Computed values

formula	symmetry	case	measured	method	remark	V/N [A^3/atom]
NbWB4	R-3m	(2,2) superlattice	-	MACE-MPA-0 (machine-learned potential)	-	9.6
Mn2PtNi3	P4/mmm	-	-	DFT-PBEsol	-	11.9
SrCaMo2O8	P-1	(2,2) superlattice	-	PET-OMAD-S+D3(BJ) (machine-learned potential)	-	13.2
CuNi	P-6m2	1 + 1 superlattice	-	CHGNet 0.3.0 (machine-learned potential)	-	11.2
Pt3Mg2In	P4/mmm	-	-	DFT-PBEsol	-	16.1
Hf4AgHgN2	P-6m2	(1,1) superlattice	-	PET-OMAD-S (machine-learned potential)	-	15.8
AlGaSnBi2	P4/nmm	(1,1) superlattice	-	DFT-r2SCAN	doubtful: this method may have relaxed the cell to another structure than the given one	28.9
MnCoFe2	P4/mmm	(1,1) superlattice	-	PET-OMat-S (machine-learned potential)	-	11.3
Ti2TaNb	Pmm2	(1,1) superlattice	-	MACE-MPA-0 (machine-learned potential)	-	17.6
Zr2Nb2AlGa	P4mm	(1,1) superlattice	-	DFT-r2SCAN	-	19.1
ZrTaV2GeSi	Pm	2 + 2 superlattice	-	SevenNet-0 (machine-learned potential)	-	15.9
TiTaNbCo	F-43m	-	-	PET-OMat-S (machine-learned potential)	-	15.6
InAu2Sb	Amm2	-	-	DFT-PBEsol	-	21.3
PbSnTeSe	Pm	(1,1) superlattice	-	MS-B86bl	-	32.4
ScZrN2	P4/mmm	-	-	PET-OMAD-S (machine-learned potential)	-	11.4
MnCu5	Amm2	-	-	DFT-r2SCAN	not the ground state	12.1
L12 PtNi3	-	-	-	DFT (LDA)	-	11.3
KZrO3	C2/m	-	-	MACE-MPA-0 (machine-learned potential)	-	15.2
Ta	Im-3m	-	volume 18.06 Å³/atom (diffraction)	MS-B86bl	-	17.7
beta-TiCu3	-	-	-	DFT-r2SCAN	-	12.6
CuAl2-type Mo2B	-	-	volume 12.15 Å³/atom (diffraction)	DFT-r2SCAN	-	12.1
TaSbRh6	P4/mmm	(2,2) superlattice	-	DFT-PBEsol	-	14.6
TaSi	Pnma	-	-	DFT-r2SCAN	-	15.2
HfInN2	P4/nmm	2 + 2 superlattice	-	PET-OMat-S (machine-learned potential)	-	12.6